Computed values

Within optB86b-vdW, intermetallic WNi₄Cu in No. 216 is found to have a volume of 12 Å³/atom.
magnesium tungsten nitride (Mg₃WN₃) in No. 63 was studied in OFR2, where its volume equals 11 Å³/atom.
Within HSE06, lead cadmium sulfide (Pb₅CdS₆) in No. 164 is found to have a volume of 25 Å³/atom.
intermetallic Ta₃Ir₆CuAu₂ in No. 71 was studied in HSE06, where its volume equals 15 Å³/atom.
yttrium zinc silicide (YZn₂Si) in No. 38 was studied in PBEsol, where its volume equals 17 Å³/atom.
barium palladium germanide (BaPdGe₃) in No. 107 was studied in LDA, where its volume equals 21 Å³/atom.
Within r²SCAN, Ba₂InO₃Br in No. 129 (under biaxial strain of +2% in the (001) plane) is found to have a volume of 21 Å³/atom.
Within MEAM (force field), MnFe2Co3 in P4/mmm is found to have a volume of 12 Å³/atom.
TiTaWMo in Pmmm was studied in r²SCAN, where its volume equals 16 Å³/atom.
intermetallic Ta₂Nb₂Pt in No. 8 was studied in PBEsol, where its volume equals 17 Å³/atom.
SiHF₃ in No. 36 (pressurized to 6 GPa) was studied in rVV10, where its volume equals 11 Å³/atom.
Within r²SCAN+rVV10, intermetallic BaZnGa₂Al in No. 119 is found to have a volume of 22 Å³/atom.
intermetallic YZrZn₂ in No. 38 was studied in r²SCAN, where its volume equals 21 Å³/atom.
Within HSE06, cadmium bismuth hafnium oxide (CdBi₂HfO₆) in No. 146 is found to have a volume of 15 Å³/atom.
Within r²SCAN, MgHg2SSe2 in Immm is found to have a volume of 22 Å³/atom.
ordered LiCuSe₀.₅Te₀.₅ in No. 187 was studied in HSE06, where its volume equals 19 Å³/atom.
strontium gallium tantalum oxide (Sr₂GaTaO₆) in No. 12 was studied in HSE06, where its volume equals 12 Å³/atom. In experiments on Sr2GaTaO6 (I4/m), the volume is 12.27 Å³/atom (298 K, diffraction).
Within PBEsol, KZn₂BO₃Br₂ in No. 155 is found to have a volume of 22 Å³/atom.
CdZn3S4 in Amm2 was studied in PET-OMat-S+D3(BJ) (machine-learned potential), where its volume equals 22 Å³/atom.
intermetallic HfPd₃Zn₂ in No. 123 was studied in r²SCAN+D3(BJ), where its volume equals 15 Å³/atom.
Within mBEEF, hafnium nitride (Hf₃N₄) in No. 12 is found to have a volume of 13 Å³/atom. Experiment gives Hf3N4 (I-43d) a volume of 10.75 Å³/atom (diffraction).
Within SevenNet-0 (machine-learned potential), Ag3AsS4 in I-42m is found to have a volume of 23 Å³/atom. Experiment gives Ag3AsS4 (Pmn21) a volume of 22.33 Å³/atom (diffraction).
ordered ZnSn₀.₅Si₀.₅As₂ in No. 121 was studied in r²SCAN, where its volume equals 23 Å³/atom.
MgLuNO in Pmma was studied in SevenNet-l3i5 (machine-learned potential), where its volume equals 14 Å³/atom.